Simulation summary

chalcopyrite zinc tin nitride, +0.5% biaxial strain in the (001) plane; hybrid DFT (HSE06); computed band-gap energy 1.22 eV
orthorhombic lanthanum gallate (#62), -0.75% biaxial strain in the (001) plane; MS-PBEl; computed band-gap energy 4.06 eV [expt.: unstrained LaGaO3 (orthorhombic perovskite, Pnma): band gap = 4.4 eV]
NbTaCS2 (#12); HISS; computed band-gap energy 0.00 eV
MgSc2In (Pmmm); hybrid DFT (HSE06); computed band-gap energy 0.00 eV
beryllium zinc selenide (BeZn3Se4) (#215); hybrid DFT (HSE06); computed band-gap energy 2.94 eV
yttrium osmium germanide (YOsGe3) (#107); hybrid DFT (HSE06); computed band-gap energy 0.00 eV
SnGeSe4 (#112); hybrid DFT (HSE06); computed band-gap energy 1.23 eV
magnesium indium oxide (Mg3In2O6) (#160); DFT (PBEsol); computed band-gap energy 1.42 eV
PtCuCo2W2Ti2 (#69); DFT (r2SCAN); computed band-gap energy 0.00 eV
hafnium zirconium germanide (HfZrGe) (#129); r²SCAN+D3(BJ)-ATM; computed band-gap energy 0.00 eV
Ca-Ru-Ga compound Ca2RuGa3 (#166); HSE12; computed band-gap energy 0.00 eV
calcium silver germanide (CaAgGe) (#194); DFT (r2SCAN); computed band-gap energy 0.00 eV
scandium tungsten nitride (ScWN3) (#40); GW (G0W0@HSE06); computed band-gap energy 2.31 eV
LiSb3O4Cl2 (Amm2), +1% biaxial strain in the (100) plane; PBE0; computed band-gap energy 3.63 eV
Cd2Be2SeTe3 (#38); PBEsol+U; computed band-gap energy 1.03 eV
Cs2AgBiBr6 (Fm-3m), at 2 GPa; DFT (LDA); computed band-gap energy 0.98 eV [expt.: Cs2AgBiBr6 (cubic double perovskite, Fm-3m) at ambient pressure: band gap = 2.22 eV (powder, UV-Vis absorption)]
potassium lanthanum lead fluoride (KLaPbF6) (#143); hybrid DFT (HSE06); computed band-gap energy 6.56 eV
TiZr2Al (I4/mmm), on the lattice of ScZr2Al; DFT (PBEsol); computed band-gap energy 0.00 eV
Y-Ir-Cu-Al compound Y3Ir2CuAl3 (#189); DFT (r2SCAN); computed band-gap energy 0.00 eV
cadmium hafnium oxide (Cd6HfO8) (#225); WC (remark: doubtful: the gap is so narrow that the bands may be crossed or inverted); computed band-gap energy 0.10 eV
ZnGa2SSe3 (P1); MS-B86bl; computed band-gap energy 1.93 eV
Tl4CdP4S (#160); optB86b-vdW; computed band-gap energy 0.00 eV
SiP (P-3m1), -2% biaxial strain in the (0001) plane; optB88-vdW; computed band-gap energy 0.40 eV [expt.: unstrained SiP (Cmc21): band gap = 1.71 eV]
cadmium diphosphide (#98); GLLB-SC; computed band-gap energy 1.11 eV [expt.: CdP2 (P43212): band gap = 2.02 eV (single crystal, 293 K)]